[LDA] cubic lithium fluoride in Fm-3m, No. 225, at 12 GPa (remark: doubtful): hole conductivity effective mass (directional harmonic mean) = 2.186 m_0
[PET-OMat-S (machine-learned potential)] tetragonal HfNbTiN3 in I4mm, No. 107 (remark: without LO-TO splitting): maximum zone-center phonon frequency (no LO-TO splitting) = 632 cm-1
[HSE06@PBE] MgBe2N2 in P-3m1, at 3 GPa: calculated min. direct gap = 6.705 eV
[r2SCAN] tetragonal YC2 in I4/mmm, -2% uniaxial strain along [001]: cell volume per atom = 13.7 Å³/atom; vs experiment: unstrained YC2 (I4/mmm): volume 13.95 Å³/atom (diffraction)